DFT (r2SCAN) gives Ga(IO$_{3}$)$_{3}$ [No. 173] a volume of 14.7 Å³/atom. In the lab, it shows a volume of 14.56 Å³/atom (290 K, diffraction). r2SCAN+rVV10 predicts that RbLiSr$_{2}$Br$_{6}$ [No. 146] has a volume of 35.0 Å³/atom. r2SCAN+U gives Fr$_{4}$NpF$_{10}$ [No. 87] a volume of 24.8 Å³/atom. r2SCAN+rVV10 gives CsTlZrCl6 [P-31c] a volume of 35.3 Å³/atom.